With GGA-PBEsol, we obtain for CsNbI₅Cl [P1] a cell volume per atom of 38.8 Å³/atom.
With HSE, we obtain for Rb₂ZnHgF₆ [Fm3̄m] a cell volume per atom of 16.5 Å³/atom.
Calculations on In₅Al₂N₃Sb₄ [R3m] with GGA-PBEsol yield a cell volume per atom of 24.0 Å³/atom.
With r²SCAN, we obtain for Zr₂Nb₂AlGa [I4mm] a cell volume per atom of 19.2 Å³/atom.
Calculations on In4PAs3 [Amm2] with PET-OMAD-S+D3(BJ) (machine-learned potential) yield a cell volume per atom of 26.7 Å³/atom.
Calculations on Sn₇C₂Si₅ [R3m] with r²SCAN yield a cell volume per atom of 23.9 Å³/atom.
Experimentally, WB (I41/amd) has a volume of 10.27 Å³/atom (diffraction). With GGA-PBEsol, we obtain for alpha-tungsten monoboride [I4₁/amd] a cell volume per atom of 10.3 Å³/atom.
With rev-vdW-DF2, we obtain for Fe₈S₄TeSe₃ [I4mm] a cell volume per atom of 17.5 Å³/atom.
Calculations on ZnTiF6 [Fm-3m] (at 16 GPa) with PET-MAD-S 1.6 (machine-learned potential) yield a cell volume per atom of 12.8 Å³/atom.
With GGA-PBEsol, we obtain for WMoIrCu [Pmm2] a cell volume per atom of 14.1 Å³/atom.
When unstrained Al2SiO5 (P-1) is measured, the volume is 9.19 Å³/atom (diffraction). Calculations on kyanite (Al2SiO5) [P-1] (+1.5% uniaxial strain along [010]) with rigid-ion Morse (force field) yield a cell volume per atom of 9.2 Å³/atom.
Calculations on Ni₆Pd₂Sn₃Sb [Pmm2] (-0.5% uniaxial deformation along [001]) with GGA-PBEsol yield a cell volume per atom of 15.8 Å³/atom.